{"compound": "monoclinic Ni8Fe3", "space_group": "C2/m", "method": "DFT-r2SCAN", "enthalpy of formation [eV atom⁻¹]": -0.10}
{"compound": "columbite-type Nb2CaO6", "method": "DFT-r2SCAN", "volume per atom [Å3/atom]": 12.6, "experiment": "volume = 12.41 Å³/atom (diffraction)"}
{"compound": "ScMo2O6", "space_group": "P42/mnm", "system": "no spin", "method": "DFT-r2SCAN", "enthalpy of formation [eV atom⁻¹]": -2.51}
{"compound": "monoclinic Ir4Si5", "space_group": "P21/m", "method": "r²SCAN, from the Fermi surface", "average plasma frequency ω_p [eV]": 3.53}
{"compound": "Hf2TaB6", "space_group": "P6/mmm", "system": "(11-21) surface", "method": "DFT-r2SCAN", "vacuum work function [eV]": 4.36}
{"compound": "Mg3CdO4", "space_group": "Cmmm", "system": "carriers: electrons", "method": "PBEsol, with HSE06's band energies", "μ_e (best axis, full e–ph matrix elements) [cm2/V·s]": 240, "n-type weighted mobility μ_n(m_d*/m_0)^(3/2) [cm2/V·s]": 39, "electron transport relaxation time τ_e [fs]": 41, "n-type Seebeck coefficient magnitude predicted by that model for 10¹⁸ carriers/cm³ [uV/K]": 290, "share of electron resistivity from LA and TA phonon scattering (nearest 5%) [%]": 0.00, "electron density-of-states effective mass (HSE06) [mₑ]": 0.31}
{"compound": "HgSnTeO6", "space_group": "P-31c", "method": "DFT-r2SCAN", "density ρ [g/cm3]": 7.53, "formation energy with respect to competing phases [meV/atom]": 9, "energy of cohesion [eV atom⁻¹]": 3.71}
{"compound": "hexagonal Co12Ti2P7", "space_group": "P-6", "method": "DFT-r2SCAN", "net magnetic moment μ [μB/atom]": 0.35}
{"compound": "CrB-type ScSi", "method": "DFT-PBEsol", "net magnetic moment μ [μB/atom]": 0.00}
{"compound": "rhombohedral BeK4P2", "space_group": "R-3m", "system": "element: Be, hole: whole", "method": "r²SCAN, with a whole hole", "first inflection point of the Be K-edge with a full core hole [eV]": 112.5, "Be K-edge first-peak energy with a full core hole [eV]": 112.9, "full-core-hole (FCH) Be 1s photoabsorption cross section at the lowest-energy peak [Mb]": 9.500, "Be K-edge XAS energy at maximum intensity, E_max (FCH) [eV]": 112.9}
{"compound": "LaMg4Zn2", "space_group": "Cmmm", "method": "DFT-r2SCAN", "photon-energy span of the hyperbolic band [eV]": 0.00, "chroma": 2, "L*": 85, "a*": -1, "CIE b*": 2, "smallest eigenvalue of the plasma frequency tensor [eV]": 4.30}
{"compound": "P8Te3", "space_group": "R-3m", "system": "(01-18) surface", "method": "r²SCAN+D4", "vacuum work function [eV]": 4.69}
{"compound": "monoclinic NbGdO4", "method": "an independent-particle absorption spectrum (r²SCAN, shifted to HSE06's gap)", "remark": "by direct transitions alone, 0.13 eV above the indirect gap", "E(α = 1 μm⁻¹) [eV]": 5.37}
{"compound": "NbW3", "space_group": "Fm-3m", "system": "(331) surface", "method": "r²SCAN+rVV10", "vacuum work function [eV]": 4.41}
{"compound": "tetragonal WCaO4", "method": "DFT-HSE06", "volume per atom [Å3/atom]": 13.2, "experiment": "volume = 13.03 Å³/atom (diffraction)"}
{"compound": "orthorhombic Ti2PbSrO6", "space_group": "Amm2", "method": "r²SCAN with the gap of HSE06, with independent particles", "extinction coefficient k of the film at 633 nm": 0.00, "index of refraction of the film at 633 nm": 2.39}
{"compound": "tetragonal VGdO4", "space_group": "I41/amd", "method": "Boltzmann equation in the hybrid HSE06", "proportion of lattice thermal conductivity due to interband phonon tunnelling at 300 K (Boltzmann transport, HSE06) [%]": 4.96, "mean relative phonon linewidth at 300 K (HSE06) [%]": 1.9}
{"compound": "tetragonal GaIn3Sb4", "space_group": "I-42m", "method": "HSE06+D3", "volume per atom [Å3/atom]": 31.8}
{"compound": "cubic AlCo2Si", "space_group": "Fm-3m", "method": "DFT-r2SCAN", "density ρ [g/cm3]": 6.65, "formation energy with respect to competing phases [meV/atom]": -3, "energy of cohesion [eV atom⁻¹]": 4.95, "Fermi-level density of states [per eV per atom]": 0.25}
{"compound": "rhombohedral Ta3In2S6", "space_group": "R32", "method": "DFT-r2SCAN", "bulk modulus B_0 [GPa]": 34}
{"compound": "TbCrGeO5", "space_group": "Pbam", "method": "r²SCAN+U", "maximum phonon frequency ω_max at the Gamma point (no NAC) [cm-1]": 864, "relative contribution of the strongest band to the total infrared intensity [%]": 15, "band strength A of the most intense infrared absorption [km/mol per formula unit]": 878, "ΣI_IR/V (all modes) [km/mol per Å³]": 66.28}
{"compound": "cubic SnBaO3", "method": "r²SCANh", "high-frequency dielectric constant ε_∞": 4.10, "minimum optical phonon frequency at q = 0 [cm-1]": 134, "maximum zone-center phonon frequency with LO-TO splitting [cm-1]": 725, "experiment": "electronic permittivity = 3.39 (cubic perovskite, single crystal, melt-grown, ellipsometry)"}
{"compound": "alpha-MnS", "space_group": "Fm-3m", "method": "DFT-r2SCAN", "thermal-conductivity-weighted median phonon mean free path at 300 K from r2SCAN BTE calculations [nm]": 50.2, "proportion of heat-carrying phonon scattering due to four-phonon interactions in an r2SCAN BTE calculation at 300 K [%]": 26.8}
{"compound": "Zr2Mo2C3", "space_group": "R-3m", "system": "(10-17) surface", "method": "DFT-r2SCAN", "vacuum work function [eV]": 3.78}
{"compound": "tetragonal SnBe2GeP4", "space_group": "I-4", "method": "DFT-r2SCAN", "calculated band gap [eV]": 1.17}
{"compound": "cadmium thiogallate (Ga2CdS4)", "method": "derived from AMSET without the carriers' screening of phonons (r²SCAN's bands fitted to HSE06's, with spin-orbit coupling), and from the phonons' Boltzmann equation (r²SCAN)", "ZT_max (n-type, T = 900 K, κ_ph scaled from 300 K)": 0.151}
{"compound": "rhombohedral Cd2TeSe", "space_group": "R3m", "method": "strained cells' levels (r²SCAN, without spin-orbit coupling)", "CBM deformation potential E_def [eV]": 3.7}
{"compound": "orthorhombic CoSm2BaO5", "space_group": "Imm2", "method": "DFT-HSE06", "remark": "4f moments left out", "net magnetic moment μ [μB/atom]": 0.00}
{"compound": "triclinic Bi4O7", "space_group": "P-1", "method": "r²SCAN+rVV10", "volume per atom [Å3/atom]": 15.4, "experiment": "volume = 15.47 Å³/atom (diffraction)"}
{"compound": "LiVF3", "space_group": "R3c", "system": "(10-14) surface", "method": "r²SCAN+U", "remark": "may be polar", "surface energy [J m⁻²]": 1.00}
{"compound": "monoclinic Ag2Ba4O7", "space_group": "P21/c", "method": "r²SCAN+U", "Γ_4ph/Γ_total of heat-carrying phonons at 300 K (r2SCAN+U, BTE) [%]": 14.0}
{"compound": "ζ-Fe2N-type W2C", "method": "DFT-r2SCAN", "current spin polarisation (positive for majority spin) [%]": 0.00, "smallest principal value of the plasma frequency tensor [eV]": 4.27, "plasma frequency maximized over polarization directions [eV]": 5.36, "ρ_0λ [10⁻¹⁶ Ω m²]": 10.8, "minimum ρλ over the transport axes [10⁻¹⁶ Ω m²]": 9.3, "resistivity scaling figure of merit ρ_0 × λ (worst axis) [10⁻¹⁶ Ω m²]": 14.5}